formula & space group & case & experiment & method & remark & result \\
\hline
orthorhombic LaSr & Cmmm & - & - & PBEsol+U & - & average DOS within approximately ±0.4 eV of the Fermi level 1.634 states/eV per atom \\
tetragonal NaO & P42/mmc & - & NaO (P-62m): volume 12.48 Å³/atom (diffraction) & DFT-PBEsol & - & cell volume per atom 16.0 Å³ per atom \\
rhombohedral SnSi6C7 & R3m & (0001)-plane biaxial strain: -2% & - & DFT-r2SCAN & - & cell volume per atom 10.7 Å³ per atom \\
hexagonal AgCo & P-6m2 & - & - & optB88-vdW & - & average DOS within approximately ±0.2 eV of the Fermi level 1.054 states/eV per atom; mean carrier speed at the Fermi energy 3.175 10⁵ m/s; spin polarization P close to the Fermi level -71.80 %; maximum atom-resolved spin moment 1.713 μ_B \\
tetragonal Ga2NiPt & P4/mmm & - & - & DFT-PBE & - & lowest optical phonon frequency at Γ (imaginary shown as negative) 51.09 1/cm \\
tetragonal TaLaO4 & P-4m2 & - & - & DFT (LDA) & - & enthalpy of formation -3.34 eV per atom \\
hexagonal NbTiS4 & P-6m2 & - & - & PBE+rVV10L & - & average DOS within approximately ±0.2 eV of the Fermi level 0.536 states/eV per atom \\
corundum-type Ti2O3 & R-3c & (10-10)-plane biaxial strain: -0.5% & - & DFT-PBEsol & doubtful & average DOS within approximately ±0.2 eV of the Fermi level 0.395 states/eV per atom \\
CdSbTe3 & C2/m & - & - & optB88-vdW & - & cell volume per atom 35.4 Å³ per atom \\
tetragonal ReWO6 & P4/mbm & - & - & PW91 & - & average DOS within approximately ±0.4 eV of the Fermi level 0.161 states/eV per atom \\
tetragonal Cu3Ba2LuO6 & P4/mmm & ε = +2.4% along [001], all other strain components zero & - & DFT-PBE & doubtful & average DOS within approximately ±0.4 eV of the Fermi level 0.268 states/eV per atom \\
tetragonal Al2TiLaO6 & P4/mmm & - & - & MACE-MPA-0 (machine-learned potential) & - & shear modulus (VRH average) 107.3 GPa; Young's modulus (Voigt–Reuss–Hill average) 271.2 GPa; single-crystal elastic constant C11 342.2 GPa; single-crystal elastic constant C12 139.5 GPa; single-crystal elastic constant C13 110.0 GPa; single-crystal elastic constant C33 323.6 GPa \\
ZrTiH4 & C2/m & - & - & revPBE & - & N(E_F) 0.300 states/eV per atom \\
Mg3Y2As4 & P-43m & - & - & MACE-MPA-0 (machine-learned potential) & - & cell volume per atom 29.5 Å³ per atom \\
cubic SrCl2 & - & - & Poisson's ratio 0.313 (fluorite, 300 K, Hill average of single-crystal constants, pulse ultrasonic elastic constants), longitudinal speed of sound 4.284 km/s (fluorite, single crystal, 298 K, isotropic Hill average from single-crystal elastic constants, Brillouin scattering), transverse speed of sound 2.25 km/s (195 K, orientational average), Debye temperature 235.7 K (fluorite, 300 K, from elastic constants, from Hill average velocities, pulse ultrasonic elastic constants) & DFT-r2SCAN & - & polycrystalline Poisson's ratio ν (Hill average) 0.325; polycrystalline P-wave velocity 4.353 km s⁻¹; shear sound speed (polycrystalline) 2.219 km s⁻¹; θ_D from elastic constants 242.4 K \\
trigonal Cd3BeS2Se2 & P3m1 & - & - & DFT-PBEsol & - & calculated smallest valence-to-conduction band gap at the same k-point 0.844 eV \\
trigonal Sn2InAu & P-3m1 & - & - & PET-MAD-S 1.6 (machine-learned potential) & - & enthalpy of formation -0.05 eV per atom \\
TiCu & P-6m2 & at 5 GPa & TiCu (P4/mmm) at ambient pressure: volume 14.08 Å³/atom (diffraction) & DFT-PBEsol & - & cell volume per atom 13.2 Å³ per atom \\
polar orthorhombic ZrO2 & - & (001)-plane biaxial strain: -0.5% & ZrO2 (Pca21): a = 5.26, b = 5.068, c = 5.077 Å (diffraction, on the paper's own axes); unstrained ZrO2 (monoclinic, P21/c): density 5.65 g/cm³ & DFT-PBEsol & - & cell length a 5.230 Å; lattice parameter b 5.025 Å; cell length c 5.087 Å; ρ 6.122 g/cc; mean nearest-neighbor separation 2.062 Å; shortest O–X distance (X in the first shell) 2.030 Å \\
tetragonal SnZrSr2O6 & I4/m & ε = +1.6% along [001], all other strain components zero & - & MACE-MPA-0 (machine-learned potential) & - & E_strained − E_unstrained 3.239 meV per atom; uniaxial stress (tension positive) 4.483 GPa \\
orthorhombic ordered Ta0.5Nb0.5C & Pmm2 & - & - & DFT-r2SCAN & - & ρ 10.69 g/cc; mean nearest-neighbor separation 2.267 Å; cell length a 2.864 Å; lattice parameter b 3.053 Å; cell length c 10.58 Å; avg. NN distance at the C site (6 neighbors) 2.272 Å \\
rhombohedral AlCuSSe & R3m & - & - & revPBE+D3(BJ) & without LO-TO splitting & highest optical phonon frequency at Γ 537 1/cm \\
tetragonal ordered Hf0.5Zr0.25Ti0.25O2 & P-42m & (001)-plane biaxial strain: -3% & - & DFT-PBE & - & cell volume per atom 10.6 Å³ per atom \\
hexagonal SnTaS2 & P63/mmc & - & - & revTPSS & - & average DOS within approximately ±0.2 eV of the Fermi level 0.287 states/eV per atom \\
monoclinic ordered Ta0.5Nb0.5VN2 & Pm & [100] axis strained uniaxially by -0.75% & - & PET-OMat-S (machine-learned potential) & - & E_strained − E_unstrained 1.034 meV per atom; uniaxial stress (tension positive) -4.327 GPa \\
YTaS2 & R-3m & - & - & DFT-PBE & - & cell volume per atom 18.2 Å³ per atom \\
rhombohedral Be2RbBO3F2 & R32 & [0001] axis strained uniaxially by -2% & - & mBJ & - & direction-averaged hole mass m_h (harmonic mean) 3.817 m₀ \\
orthorhombic Si5C3Ge2 & Imm2 & - & - & DFT-r2SCAN & - & average DOS within approximately ±0.2 eV of the Fermi level 0.109 states/eV per atom \\
monoclinic Ti2NbHfO8 & Cm & (001)-plane biaxial strain: +0.75% & - & DFT-PBE & doubtful & average DOS within approximately ±0.4 eV of the Fermi level 0.363 states/eV per atom \\
Sr2SeSO2 & Cm & - & - & DFT-PBEsol & doubtful: the cells may differ in a second way, such as a distortion that only some of them made, so their differences needn't come from the stated change & relative energy E_rel (reference: R3m ordering) -18.96 meV per atom \\
AlN & - & [0001] axis strained uniaxially by -0.5% & - & SevenNet-l3i5+D3(BJ) (machine-learned potential) & - & E_strained − E_unstrained 0.239 meV per atom; uniaxial stress (tension positive) -1.477 GPa \\
L12 Al3Li & - & [111] axis strained uniaxially by +0.75% & unstrained Al3Li (δ' (L12), Pm-3m): a = 4.01 Å & DFT-PBEsol & - & cell length a 4.014 Å; ρ 2.256 g/cc; mean nearest-neighbor separation 2.830 Å; shortest Li–X distance (X in the first shell) 2.830 Å; longest Li–X distance (X = first-shell neighbor) 2.847 Å; mean lateral strain ε_lat -0.192 % \\